{"formula": "MnBr3", "sg": "R-3", "case": "spins ferromagnetic", "xc": "optPBE-vdW", "volume per atom [A^3/atom]": 28}
{"formula": "sanmartinite (zinc tungsten oxide)", "xc": "r²SCAN", "volume per atom [A^3/atom]": 11, "expt.": "volume 11.03 Å³/atom (diffraction)"}
{"formula": "CrNiSi", "sg": "Pnma", "case": "spins 90° spiral", "xc": "PBEsol", "volume per atom [A^3/atom]": 11}
{"formula": "GaIn3N4", "sg": "Imm2", "xc": "PBEsol", "volume per atom [A^3/atom]": 14}